Computed values

r2SCAN+rVV10 predicts that Ag2CdSnS4 (Pmn21) has a theoretical direct gap Eg^dir of 0.71 eV.
PBEsol, Reuss's bound at 300 K predicts that NaHoIn6 (Fm-3m, #225) has a bulk modulus in the Reuss approximation at 300 K calculated with the PBEsol functional of 45 GPa.
Boltzmann equation in PET-OMAD (on a structure that the potential relaxed and DFT didn't) predicts that beta-PtO2 (Pnnm, #58) (temperature: 300) has a direction-averaged lattice thermal conductivity at 300 K from the phonon BTE with a machine-learning interatomic potential of 79.30 W m-1 K-1, a κL along the highest-κL direction (BTE, MLIP, 300 K) of 109.5 W m-1 K-1, a phonon thermal conductivity κph in the direction where it is lowest, from the Boltzmann equation with an ML potential at 300 K of 60.9 W m-1 K-1, a max-to-min anisotropy ratio of the phonon thermal conductivity at 300 K from BTE calculations with a machine-learned force field of 1.80, a mean phonon thermal conductivity κph at 300 K for isotopically pure material (Boltzmann transport, machine-learned force field) of 81.10 W m-1 K-1 and a mean relative phonon linewidth at 300 K (BTE, machine-learning potential) of 0.4 %.
a learned potential, which relaxed it where DFT didn't gives NaLu2H6 (P-62m, #189) an equilibrium volume predicted by a machine-learned interatomic potential of 10.21 A^3/atom, a ΔEf (MLIP-only relaxation) of -0.396 eV/atom and a distance to the convex hull for the structure optimised solely with a machine-learnt potential of 211 meV atom⁻¹.
DFT-PBE gives Y2MoRuB4 (Pmn21) a cell volume per atom of 12.9 A^3/atom.
optB86b-vdW predicts that InC2N3 (P-1, #2) has a magnetization M of 0.00 μB/atom.
an optimally tuned hybrid with spin-orbit coupling gives vacancy-ordered double perovskite Cs2ZrCl6 a theoretical energy gap of 6.88 eV. Experimentally, Cs2ZrCl6 (Fm-3m) has an optical gap of 4.77 eV (nanostructure, UV-visible absorption onset).
DFT-r2SCAN predicts that Li2BeH4 (Pc, #7) has a cell volume per atom of 9.1 A^3/atom. In experiments on Li2BeH4 (P21/c), the volume is 8.76 Å³/atom (293 K, diffraction).
DFT-r2SCAN predicts that ThAs (Fm-3m) has a minimum over directions of the r2SCAN phonon-limited resistivity ρ at 300 K of 17.45 μΩ-cm, a resistivity anisotropy ρ_max/ρ_min (r2SCAN) of 1, a Ziman resistivity ρe-ph at T = 77 K (r²SCAN) of 3.33 μΩ-cm, a temperature coefficient of resistivity (TCR) due to electron-phonon scattering at 300 K, calculated with r2SCAN of 0.35 % per K, a τ_Drude(300 K) of 9.7 fs and a ħω_p (r²SCAN) of 5.37 eV.
isotropic Eliashberg theory in r2SCAN predicts that ScZrTc4 (P63mc) has a superconducting transition temperature from isotropic Eliashberg theory of 14.1 K.
DFT-PBEsol gives KNi2As2 (I4/mmm, #139) a cell volume per atom of 19.2 A^3/atom.
DFT-r2SCAN predicts that Hg2BeSnS4 (I-42m) has a theoretical energy gap of 0.44 eV.
DFT-r2SCAN predicts that NaAsF6 (Cm, #8) has a cell volume per atom of 15.4 A^3/atom.
Boltzmann equation in PET-OMAD (on a structure that the potential relaxed and DFT didn't) gives GaSi2As (I-42d) (temperature: 300) a phonon mean-free-path at a normalised accumulated thermal conductivity of 0.5 at 300 K (Peierls–Boltzmann equation, ML interatomic potential) of 349.0 nm.
DFT-r2SCAN gives PdPt3S4 (Pmmm, #47) a heat of formation of -0.53 eV/atom.
anisotropic Eliashberg theory in PBEsol gives HfSb (P213, #198) a critical temperature within the anisotropic Migdal–Eliashberg formalism of 0.0 K.